Calculated properties

When AlSb (F-43m) is measured, the shear modulus is 31.9 GPa. When AlSb (zinc blende, F-43m) is measured, the microindentation hardness is 400 kgf/mm² (20 g load, PMT-3 microhardness tester). When AlSb (zincblende, F-43m) is measured, the Young's modulus is 79.4 GPa (isotropic polycrystal average) and the Poisson's ratio is 0.33.
Task: estimate the r²SCAN result for wurtzite AlSb.
Answer: shear modulus (Hill average) 31.74 GPa, Young's modulus (Hill average) 80.04 GPa, energy relative to the Pa-3 structure -126.8 meV/atom, Poisson's ratio (Hill average) 0.261 and Vickers hardness (empirical estimate) 4.793 GPa

Q: What does PET-OMat-S (machine-learned potential) give for ScPd2Sb in Immm?
A: The shear modulus (Hill average) is 22.91 GPa, the Young's modulus (Hill average) is 64.45 GPa, the energy relative to the Fm-3m structure is -13.10 meV/atom, the Poisson's ratio (Hill average) is 0.407, the longitudinal speed of sound in a polycrystal is 4.091 km/s and the transverse speed of sound in a polycrystal is 1.621 km/s.

Q: What does PET-OMat-S (machine-learned potential) give for Co5CuAl4 in P4/mmm?
A: The shear modulus (Hill average) is 99.00 GPa, the Young's modulus (Hill average) is 249.6 GPa, the elastic constant C11 is 250.5 GPa, the elastic constant C12 is 137.7 GPa, the elastic constant C13 is 132.2 GPa and the elastic constant C33 is 260.3 GPa.

Task: estimate the MACE-MPA-0 (machine-learned potential) result for ScCdGa in P-6m2.
Answer: shear modulus (Hill average) 47.74 GPa, Young's modulus (Hill average) 117.0 GPa, elastic constant C11 155.0 GPa, elastic constant C12 52.95 GPa, elastic constant C13 34.17 GPa and elastic constant C33 104.7 GPa

Q: What does r²SCAN give for AgMnSnSe4 in Imma (remark: doubtful)?
A: The shear modulus (Hill average) is 14.39 GPa, the Young's modulus (Hill average) is 39.98 GPa, the Poisson's ratio (Hill average) is 0.389, the longitudinal speed of sound in a polycrystal is 3.686 km/s, the transverse speed of sound in a polycrystal is 1.572 km/s and the elastic Debye temperature is 182.5 K.

Q: What does PET-OMat-S (machine-learned potential) give for ZrFe2Pd9 in P4/mmm?
A: The shear modulus (Hill average) is 70.30 GPa, the Young's modulus (Hill average) is 184.1 GPa, the elastic constant C11 is 222.8 GPa, the elastic constant C12 is 133.2 GPa, the elastic constant C13 is 130.2 GPa and the elastic constant C33 is 216.2 GPa.

Q: What does PET-OMat-S (machine-learned potential) give for Ba3PbS4 in P4/mmm?
A: The shear modulus (Hill average) is 24.41 GPa, the Young's modulus (Hill average) is 61.46 GPa, the elastic constant C11 is 73.56 GPa, the elastic constant C12 is 38.20 GPa, the elastic constant C13 is 16.41 GPa and the elastic constant C33 is 93.54 GPa.

Q: What does SevenNet-0 (machine-learned potential) give for W4AuGeC2 in P-6m2 (lattice parameters set to Cr4AuGeC2 values)?
A: The shear modulus (Hill average) is 130.5 GPa, the Young's modulus (Hill average) is 367.6 GPa, the elastic constant C11 is 858.3 GPa, the elastic constant C12 is 657.1 GPa, the elastic constant C13 is 587.2 GPa and the elastic constant C33 is 706.0 GPa.